Computed values

Task: estimate the r²SCAN+rVV10 result for C14H12Ag2F6N4S4 (space group P-1).
Answer: volume 12.5 Å³/atom

Task: estimate the DFT (PBEsol) result for ZnWN2 (space group P63mc) (at 5 GPa).
Answer: volume 10.3 Å³/atom

Task: estimate the PET-MAD-S 1.6 (machine-learned potential) result for Ti2Sn (space group P63/mmc) (+3% uniaxial strain along [11-20]).
Answer: volume 18.4 Å³/atom
Measurements on unstrained Ti2Sn (P63/mmc) find a volume of 17.81 Å³/atom (diffraction).

Q: What does DFT (PBEsol) give for η-Mn3N2 (space group I4/mmm) (spins alternating (100) planes)?
A: The volume is 9.2 Å³/atom.

Task: estimate the MACE-MPA-0 (machine-learned potential) result for Ag2CrGaO4 (space group C2/m).
Answer: volume 12.6 Å³/atom

Q: What does r2SCAN meta-GGA give for ZnMn2SnO6 (zinc manganese tin oxide) (space group R3) (spins ferromagnetic)?
A: The volume is 10.8 Å³/atom.

Q: What does PET-MAD-S 1.6+D3(BJ) (machine-learned potential) give for C7H6N4Se3 (space group P-1)?
A: The volume is 12.9 Å³/atom.

Task: estimate the r2SCAN meta-GGA result for Cu2CdCl4 (copper cadmium chloride) (space group I-42m).
Answer: volume 23.2 Å³/atom

Q: What does DFT (PBEsol) give for Ge6Si5C3 (space group Cm) (at 4 GPa)?
A: The volume is 16.1 Å³/atom.

Task: estimate the r2SCAN meta-GGA result for Cr3Pb3STe5 (space group Cm).
Answer: volume 28.0 Å³/atom

Task: estimate the r²SCAN+rVV10 result for W3Se2Te4 (space group P-6m2).
Answer: volume 24.8 Å³/atom

Q: What does HSE06+D3 give for C4Cl4S3 (space group P-1) (+1.5% biaxial strain in the (001) plane)?
A: The volume is 23.2 Å³/atom.
In the lab, unstrained C4Cl4S3 (P-1) shows a volume of 21.18 Å³/atom (180 K, diffraction).